First-principles data

RuIn3 (P42/mnm), on the r2SCAN structure
functional: G0W0 and the Wannier-Mott model, for the lowest exciton, which may be dark or indirect
remark: estimated for the indirect exciton, with the direct one at 0.89 eV, and with the binding by the Wannier–Mott model
calculated optical bandgap: 0.48 eV

Cd₄P₂I₃ (Pbca), on the r2SCAN+rVV10 structure
functional: r²SCAN+rVV10 with independent particles and HSE06's gap, where absorption reaches 1 per μm
calculated optical bandgap: 2.62 eV

Dy₂S₃ (Pnma), on the r2SCAN structure
functional: G0W0 and the Wannier-Mott model, for the lowest exciton, which may be dark or indirect
remark: with the binding by the Wannier–Mott model; 4f levels left out
calculated optical bandgap: 1.85 eV
measured: band gap = 1.77 eV (orthorhombic)

antifluorite Mg₂Pb, on the r2SCAN structure
functional: G0W0 and the Wannier-Mott model, for the lowest exciton, which may be dark or indirect
remark: estimated for the indirect exciton, with the direct one at 0.72 eV, and with the binding by the Wannier–Mott model
calculated optical bandgap: 0.42 eV

Cs₃Bi₂Br₉ perovskite, on the r2SCAN+rVV10 structure
functional: G0W0 and the Bethe-Salpeter equation, for the lowest exciton, which may be dark or indirect
calculated optical bandgap: 3.75 eV
measured: band gap = 2.56 eV (undoped)

Na₂ZnSn₂S₆ (Fdd2), on the r2SCAN+rVV10 structure
functional: r²SCAN+rVV10 with independent particles and HSE06's gap, where absorption reaches 1 per μm
calculated optical bandgap: 2.89 eV
measured: band gap = 2.71 eV (orthorhombic)

Ga4SnSe7 (Pc), on the r2SCAN+rVV10 structure
functional: r²SCAN+rVV10 with independent particles and HSE06's gap, where absorption reaches 1 per μm
remark: by direct transitions alone, 0.18 eV above the indirect gap
calculated optical bandgap: 2.79 eV
measured: band gap = 2.55 eV

Ba5Ta4O15 (P-3m1), on the r2SCAN structure
functional: G0W0 and the Bethe-Salpeter equation, for the lowest exciton, which may be dark or indirect
calculated optical bandgap: 4.53 eV
measured: band gap = 3.9 eV (layered perovskite type, powder)

α-NbO₂ (I4₁/a), on the r2SCAN structure
functional: r²SCAN with independent particles and HSE06's gap, where absorption reaches 1 per μm
remark: by direct transitions alone, 0.21 eV above the indirect gap
calculated optical bandgap: 1.71 eV
measured: band gap = 0.88 eV

minium (Pb₃O₄), on the r2SCAN structure
functional: r²SCAN with independent particles and HSE06's gap, where absorption reaches 1 per μm
remark: by direct transitions alone, 0.09 eV above the indirect gap
calculated optical bandgap: 2.18 eV
measured: band gap = 2.25 eV (red lead)

K₃B₆O₁₀Cl (R3m), on the r2SCAN structure
functional: G0W0 and the Bethe-Salpeter equation, for the lowest exciton, which may be dark or indirect
calculated optical bandgap: 7.72 eV

TlInP₂Se₆ (P1̄), on the r2SCAN+rVV10 structure
functional: G0W0 and the Wannier-Mott model, for the lowest exciton, which may be dark or indirect
remark: estimated for the indirect exciton, with the direct one at 2.46 eV, and with the binding by the Wannier–Mott model
calculated optical bandgap: 2.34 eV